Calculated properties

| Crystal | Space group | System | experiment | Theory | Remark | Result |
|---|---|---|---|---|---|---|
| Al4NbRu5 | P4/m | +3% [110]/[001] shear strain | - | LDA | - | DOS within ~0.2 eV of E_F 0.571 states/eV per atom |
| In2ScAlN4 | P3m1 | - | - | SevenNet-0 (machine-learned potential) | without LO-TO splitting | highest-frequency Γ mode without LO–TO splitting 658 cm^-1 |
| NiSi2 | Fm-3m | ε = -2.4% along [001], all other strain components zero | - | GFN1-xTB (tight binding) | - | energy relative to the unstrained structure 2.674 meV atom⁻¹; uniaxial tensile stress (negative in compression) -2.709 GPa |
| ordered Ge0.2Si0.8C | I-4m2 | +2.4% biaxial strain parallel to (001), zero out-of-plane strain | - | PBE | - | electron effective mass m* 0.34 mₑ |
| Rb2S3 | Cmc2_1 | +0.5% isotropic strain within the (100) plane | unstrained Rb2S3 (Cmc21): volume = 30.28 Å³/atom (diffraction) | PBE | - | volume per atom 32.3 Å³/atom |
| GeSi3 | Imm2 | - | - | GFN1-xTB (tight binding) | - | volume per atom 22.6 Å³/atom |
| CrBr3 | - | 2D sheet, +0.5% in-plane biaxial strain | - | PBE | - | net magnetization 0.75 μB/atom |
| ferroelectric orthorhombic ZrO2 | - | ε = +2.25% along [001], all other strain components zero | unstrained ZrO2 (monoclinic, P21/c): smallest direct gap = 5.3 eV (electron energy loss spectroscopy) | PBE0@PBE | - | calculated minimum direct energy gap 6.680 eV |
| Hf3NiSi4 | Pm | +0.75% biaxial strain in the (010) plane | - | PBEsol | - | distance from Hf to its farthest first-shell neighbor 2.945 Å; lattice strain perpendicular to the (010) planes -0.690 % |
| ordered Ge0.1Si0.9 | R3m | -1.6% [0001] uniaxial strain | - | PBEsol | - | a-axis lattice constant 3.871 Å; unit-cell edge length c 46.47 Å; volumetric mass density 2.688 g/cm³; ⟨d_NN⟩ 2.339 Å; shortest Ge nearest-neighbour distance 2.372 Å; distance from Ge to its farthest first-shell neighbor 2.378 Å |
| CrFeBr6 | - | 2D sheet | - | PBE | not the ground state | calculated band gap E_g 0.45 eV |
| ThZn2 | P6/mmm | - | a = 4.497, c = 3.718 Å (X-ray diffraction) | r2SCAN | - | volumetric mass density 9.374 g/cm³; ⟨d_NN⟩ 2.800 Å; a-axis lattice constant 4.521 Å; unit-cell edge length c 3.631 Å; avg. NN distance at the Zn site (3 neighbors) 2.610 Å |